Computed values

AgZnAl (space group #11) was studied in DFT (r2SCAN), where its net magnetization equals 0.00 μ_B/atom.

The (01-15) face of Li2HfTeO6 (space group #146) was studied in DFT (r2SCAN), where its surface energy per unit area equals 1.48 J/m^2.

Zn5Se4S (space group R3m) was studied in hybrid DFT (HSE06), where its theoretical smallest valence-to-conduction band separation at the same k-point equals 2.45 eV and its theoretical E_g^SOC equals 2.32 eV. In the lab, ZnS0.2Se0.8 (P63mc) shows a band gap of 2.84 eV (nanostructure, UV-vis absorption edge).

Within DFT (r2SCAN), FeCo4 (space group #87) is found to have a formation energy from the elements of -0.08 eV/atom.

Within DFT (r2SCAN), Zr2Ru5Si3 (space group R-3m) is found to have a formation energy from the elements of -0.75 eV/atom.

The (021) face of BaAg3F6 (space group #65) was studied in DFT (r2SCAN), where its surface energy per unit area equals 0.22 J/m^2.

The (210) face of rocksalt SnTe (space group #225) was studied in r2SCAN+rVV10, where its surface energy per unit area equals 0.39 J/m^2.

Within DFT (r2SCAN), the (111) face of Pd15PtCd4 (space group #123) is found to have a surface energy per unit area of 1.56 J/m^2.

Fe3ZnB2 (space group #12) was studied in DFT (r2SCAN), where its bulk modulus equals 186 GPa.

Within DFT (r2SCAN), the (20-23) surface of ZrCo6Ge6 (space group P6/mmm) (no spin) is found to have a surface energy per unit area of 1.85 J/m^2.

Ni2TiO4 (space group Fd-3m) was studied in r2SCAN+U, where its bulk modulus equals 196 GPa.

SrAlSiN3 (space group #4) was studied in the RPA on formation and cohesion (on r2SCAN's orbitals), where its cohesive energy in the random-phase approximation equals 5.33 eV/atom and its formation energy from exact exchange plus RPA correlation (EXX+RPA) equals -1.41 eV/atom.